Calculated properties

## CoGa3 [P42/mnm]
r2SCAN results
volume: 15.3 A^3/atom
experimental value: volume 15.60 Å³/atom (diffraction)

## MnPdO2 [R-3m, No. 166]
PBEsol results
remark: doubtful
volume: 10.4 A^3/atom

## GeSeS [P-4m2, No. 115]
rev-vdW-DF2 results
volume: 23.9 A^3/atom

## C4H8N3O4P [P1, No. 1], under 1.5 GPa
r²SCAN+D3(BJ) results
volume: 8.6 A^3/atom
experimental value: C4H8N3O4P (P1) at ambient pressure: volume 9.61 Å³/atom (293 K, diffraction)

## Ag3NbSeTe3 [R3m]
PBEsol results
volume: 30.3 A^3/atom

## NbMo8 [I4/mmm]
HSEsol results
volume: 15.4 A^3/atom

## C20H18 [C2], at 4.5 GPa
rVV10 results
volume: 7.2 A^3/atom
experimental value: C20H18 (C2) at ambient pressure: volume 9.16 Å³/atom (130 K, diffraction)

## PtLi2F6 [Fm-3m, No. 225]
PBEsol results
volume: 12.8 A^3/atom
experimental value: PtLi2F6 (P21/c): volume 11.02 Å³/atom (diffraction)

## GaY2La3O9 [P3m1, No. 156]
HSE06 results
volume: 14.3 A^3/atom

## Pt2ZrSe3Te3 [P3m1, No. 156]
r²SCAN+rVV10 results
volume: 24.5 A^3/atom

## Tl4HClBr2 [P2/m]
PBEsol results
volume: 29.9 A^3/atom

## Ga2S2Te [I41md, No. 109]
SevenNet-l3i5 (machine-learned potential) results
volume: 27.2 A^3/atom

## Hf3Ge2 [P4/mbm, No. 127], (001) biaxial strain, ε = -1.2%
SG4 results
volume: 18.1 A^3/atom

## MnHgCl2 [C2/m]
SevenNet-0 (machine-learned potential) results
remark: doubtful: it relaxed to a cell whose proportions differ from the given one's by over 8%
volume: 31.0 A^3/atom

## Mg7S3Te4 [R3m]
PBEsol results
volume: 28.4 A^3/atom

## HfLu2SrO6 [R-3, No. 148], (0001) biaxial strain, ε = +2%
PET-OMat-S (machine-learned potential) results
volume: 15.5 A^3/atom

## HgCd5Se4Te2 [P3m1, No. 156]
PET-OMat-S+D3(BJ) (machine-learned potential) results
volume: 30.8 A^3/atom

## Co3MnHf2 [R-3m, No. 166]
r2SCAN results
remark: doubtful
volume: 14.1 A^3/atom

## Ti2GaN [R-3m]
N12 results
volume: 12.6 A^3/atom

## double perovskite MoMnBa2O6
MS2 results
volume: 13.6 A^3/atom
experimental value: volume 13.62 Å³/atom (diffraction)

## La4PSbAs2 [Cmmm, No. 65], (001) biaxial strain, ε = -0.75%
r2SCAN results
volume: 30.3 A^3/atom

## SnAuCu2 [P4/mmm, No. 123]
PBEsol results
volume: 15.5 A^3/atom

## MgSrO4 [C2, No. 5], (100) biaxial strain, ε = +1%
r2SCAN results
volume: 12.4 A^3/atom

## Ni2PdCoSi4 [Pm, No. 6], (001) biaxial strain, ε = +3%
GFN1-xTB (tight binding) results
volume: 14.2 A^3/atom